First-principles data

According to SevenNet-l3i5 (machine-learned potential), Ca_La in tetragonal Ba3Mg4La [P4/mmm] (substitution level 1/4) (remark: doubtful: it relaxed to a cell whose proportions differ from the given one's by over 8%) has a substitutional energy of -0.1 eV.

According to PBEsol, the (10-10) surface of BaO [P63/mmc] (7.8 Å film) has an E_surf of 0.5 J/m2.

According to rev-vdW-DF2, Tl substituting for In (site 1 of 4) in InGaTe2 [P3m1] (8.33% Tl) has a DOS within ~0.4 eV of EF of 0.054 states/eV per atom.

At the r2SCAN level, In_Sn in orthorhombic Na2ZnSn2S6 [Fdd2] (substitution level 1/8) shows a total spin moment ms of the cell of 1 μ_B and a maximum local spin moment of 0.493 μ_B.

At the PBEsol level, tetragonal HfMn4P2 [P4_2/mnm] shows a C33 of 453.8 GPa, a C44 of 147.8 GPa, a Poisson's ratio from the Hill-averaged bulk and shear moduli of 0.304, a speed of sound (longitudinal, polycrystalline) of 6.746 km s⁻¹, a polycrystalline transverse sound velocity of 3.581 km s⁻¹ and a ΘD (elastic) of 523.3 K.

At the r2SCAN level, a neutral Ba-on-Sr antisite in Ba3Sr2Al5Sn [P-6m2] (33-atom cell, from the pure elements) shows a formation energy E_f of -0.1 eV.

According to PBEsol, Mn_Cu in orthorhombic AgCu2PS4 [Pmn2_1] (substitution level 1/8) has a total spin moment ms of the cell of 4 μ_B and a maximum local spin moment of 3.336 μ_B.

At the rev-vdW-DF2 level, a free-standing 2D crystal of rhombohedral HfSeHBr [R3m] (1 ML) (remark: doubtful: it includes the strain energy of another functional's geometry) shows a formation energy of -1.2 eV/atom.

At the HSE06 level, orthorhombic NbMoCo5Al [Amm2] shows a DOS within ~0.4 eV of EF of 0.493 states/eV per atom.

According to LDA, monoclinic BaUTe4 (100) [C2/m] (18.4 Å thick layer) has a computed band-gap energy of 0.0 eV.

According to DD-PBE0, As_In in rhombohedral In2S3 [R-3c] (substitution level 1/12) has a computed maximum bandgap in the neighbourhood of the Fermi energy of 1.322 eV and a computed highest occupied to lowest unoccupied eigenvalue gap of 1.322 eV. As measured, undoped In2S3 (beta, tetragonal, I41/amd) has a band gap of 2.0 eV (single crystal, optical absorption).

At the r2SCAN level, Cu_Zr in monoclinic ZrGeO4 [C2/c] (substitution level 1/4) shows a total spin moment ms of the cell of 3 μ_B and a maximum local spin moment of 0.939 μ_B.